Calculated properties

Sn3C5 [P-43m, no. 215]
functional: DFT-LDA
mean atomic volume: 12.3 Å³ per atom

SnGeSb2Te5 [R3m, no. 160]
functional: r²SCAN+rVV10
mean atomic volume: 31.8 Å³ per atom

defect chalcopyrite CdAl2Te4 [I-4]
functional: MACE-MPA-0 (machine-learned potential)
mean atomic volume: 34.1 Å³ per atom

In5AuS8 [F-43m, no. 216]
functional: DFT (PBE)
mean atomic volume: 24.0 Å³ per atom

hexagonal ZnS, biaxially strained by -1% in the (0001) plane
functional: DFT (PBE)
mean atomic volume: 19.9 Å³ per atom
experiment: unstrained ZnS (P63mc): volume = 19.81 Å³/atom (diffraction)

Pt3CoSi4 [Pm, no. 6]
functional: DFT (PBE)
mean atomic volume: 14.4 Å³ per atom

MgGePSb [R3m, no. 160]
functional: PET-OMAD-S (machine-learned potential)
mean atomic volume: 26.3 Å³ per atom

BiInCu3Pd [P-6m2, no. 187]
functional: MACE-MPA-0 (machine-learned potential)
mean atomic volume: 17.5 Å³ per atom

AlMn3 [I4/mmm, no. 139], biaxially strained by +1% in the (001) plane
functional: r2SCAN meta-GGA
remark: doubtful
mean atomic volume: 13.5 Å³ per atom

AlNbTiC [P-6m2, no. 187]
functional: TPSS
mean atomic volume: 14.2 Å³ per atom

Hf2CSe2 [I4/mmm, no. 139]
functional: r²SCAN+D3(BJ)
mean atomic volume: 22.2 Å³ per atom

Al3Ga4PAs6 [R3m, no. 160], at a pressure of 1.5 GPa
functional: GFN1-xTB (tight binding)
mean atomic volume: 22.3 Å³ per atom

BaBi2Pb [P4/mmm]
functional: PET-OMat-S (machine-learned potential)
mean atomic volume: 34.6 Å³ per atom

ordered GeS0.5Se1.5 [C2, no. 5]
functional: revPBE
mean atomic volume: 30.4 Å³ per atom

CuPt-ordered In2PAs [R3m], at 1 GPa
functional: DFT (PBE)
mean atomic volume: 27.5 Å³ per atom

Ga3YO6 [R3, no. 146], biaxially strained by -1% in the (0001) plane
functional: r²SCAN+D3(BJ)-ATM
mean atomic volume: 10.4 Å³ per atom